Computed values

Crystal  Symmetry  Case  Method  Remark  Result  experiment
NaBaSeF  P4/nmm  -  DD-PBE0  -  calculated minimum direct band gap 4.574 eV  -
PtSeTe  C2/m, #12  shear strain of +2.25% between the [010] and [001] directions  r²SCAN+D3(BJ)  without LO-TO splitting  top zone-centre optical mode 214 cm^-1  -
Ba$_{2}$CuAuO$_{4}$  P4/mmm, #123  -  SevenNet-0 (machine-learned potential)  -  E$_{f}$ -1.61 eV per atom  -
CdGaAlSe$_{3}$Te  P1, #1  -  r²SCAN  -  theoretical density 4.883 g cm⁻³; nearest-neighbor distance averaged over all atoms 2.476 Å; lattice parameter a 5.891 Å; cell parameter along the b axis 5.980 Å; cell length c 6.849 Å; average of the 4 shortest interatomic distances from the Ga site 2.477 Å  -
TiTaNiAu  P4mm, #99  -  optB88-vdW  -  E$_{f}$ -0.35 eV per atom  -
Sn$_{5}$GeS$_{2}$Se$_{2}$Te$_{2}$  Cm, #8  -  PBEsol  -  mean bond length at the Ge site for 3-fold coordination 2.687 Å; mean bond length at the Sn site for 3-fold coordination 2.900 Å  -
CsRb$_{2}$Na$_{3}$As$_{2}$  R$\bar{3}$m, #166  -  HSE06  -  calculated minimum direct band gap 0.745 eV  -
HgHBr  P1  -  PBEsol  -  lattice parameter a 4.003 Å; cell parameter along the b axis 4.004 Å; theoretical density 5.663 g cm⁻³; nearest-neighbor distance averaged over all atoms 2.053 Å; mean bond length at the Hg site for 4-fold coordination 2.749 Å  -
Li2TlAsI6  R-3  -  PBEsol  -  m$_{e}$* 0.47 m_0  -
A15 Cr$_{3}$Si  -  -  MACE-MPA-0 (machine-learned potential)  -  ω$_{max}$(Γ) of the simulation cell 350.6 cm^-1  -
rhombohedral BaTiO$_{3}$  -  at 5 GPa  SCAN  -  calculated E$_{gap}$ 2.46 eV  BaTiO3 (P4mm) at ambient pressure: band gap 3.2 eV
scheelite-type SrMoO$_{4}$  -  -  r²SCAN+D3(BJ)-ATM  without LO-TO splitting  top zone-centre optical mode 905 cm^-1  highest zone-centre phonon 888 cm⁻¹ (spontaneous Raman)
YPd$_{2}$Ge$_{2}$  I4/mmm, #139  -0.5% [100] uniaxial strain  PET-OMat-S (machine-learned potential)  without LO-TO splitting  top zone-centre optical mode 256 cm^-1  -
Zn$_{2}$InPN$_{4}$  Pmn2$_{1}$, #31  -  WC  doubtful: it includes the strain energy of another functional's geometry  E$_{f}$ -0.54 eV per atom  -
SrHN  Cmcm, #63  -  PBEsol  -  E$_{f}$ -0.79 eV per atom  -
AgGaSe2O8  C2/m  -  PBEsol  doubtful  hole effective mass (harmonic mean over directions) 3.310 m_0  -
zircon-type BiVO$_{4}$  -  -  HSE06  -  calculated minimum direct band gap 3.732 eV  -
B2 PdCu  Pm-3m  -  HSE06  -  cell volume per atom 13.5 Å³/atom  volume 13.34 Å³/atom (diffraction)
LaAgMo$_{2}$O$_{8}$  I$\bar{4}$, #82  at 10 GPa  r²SCAN+SOC  -  calculated minimum direct band gap 2.343 eV  -
GaAl$_{2}$N$_{3}$  Imm2, #44  -  M11  -  calculated minimum direct band gap 9.977 eV  GaAl2N3 (alloy, P63mc): band gap 4.87 eV (film, optical transmittance and reflectance)
Mg$_{2}$NiN$_{2}$  C2/m, #12  +3% biaxial strain in (001), no Poisson relaxation  r²SCAN+rVV10  -  N(E) within ~0.2 eV of E$_{F}$ 0.137 states/eV per atom; strain energy 18.13 meV per atom; average in-plane stress (tensile positive) 7.664 GPa  -
Cs2K2OIBr  I4mm, tetragonal  in the Cs2Rb2OIBr lattice  r²SCAN  -  nearest-neighbor distance averaged over all atoms 3.007 Å; average of the 2 shortest interatomic distances from the K site 2.800 Å  -
RbKAuAs  P2$_{1}$/m, #11  -  r²SCAN+D3(BJ)-ATM  doubtful  hole effective mass (harmonic mean over directions) 1.786 m_0  -
CrB-type YSi  -  -1.5% [010] uniaxial strain  r²SCAN  -  lattice parameter a 4.301 Å; cell parameter along the b axis 10.41 Å; cell length c 3.841 Å; theoretical density 4.520 g cm⁻³; nearest-neighbor distance averaged over all atoms 2.720 Å; distance from yttrium to the closest atom in its first coordination shell 2.952 Å  YSi (Cmcm): a = 4.251, b = 10.526, c = 3.826 Å (on the paper's own axes); unstrained YSi (Cmcm): density 4.53 g/cm³ (X-ray)
Ag2CuAl  P4mm  -  HSE03  -  calculated E$_{gap}$ 0.00 eV  -
HfFeGa5  P4/mmm  -3.6% uniaxial strain along [100], other dimensions held  PET-OMAD-S (machine-learned potential)  -  min. optical phonon freq. at Γ (imag. as negative) 87.44 cm^-1  -
Pb2Sn2HgS5  Cm  +1.5% biaxial strain in the (010) plane, other dimensions held  PBEsol  -  min. optical phonon freq. at Γ (imag. as negative) 21.63 cm^-1  -
HgMg$_{4}$STe$_{4}$  R3m, #160  -  LDA  doubtful: it includes the strain energy of another functional's geometry  E$_{f}$ -0.78 eV per atom  -
WO$_{3}$  P$\bar{4}$2$_{1}$m, #113  biaxial ε$_{∥}$ = -1.5%, (100) plane  HSE06  -  min. optical phonon freq. at Γ (imag. as negative) 35.82 cm^-1  -
HgPb2Sn2Te5  Imm2  -  r²SCAN+SOC  -  N(E) within ~0.2 eV of E$_{F}$ 0.264 states/eV per atom  -
Pb$_{5}$S$_{4}$Se  I4/mmm, #139  -  r²SCAN+SOC  doubtful: it includes the strain energy of another functional's geometry  E$_{f}$ -0.56 eV per atom  -
Ge$_{3}$Sn$_{6}$C  R3m, #160  -  PBEsol  -  E$_{f}$ 0.35 eV per atom  -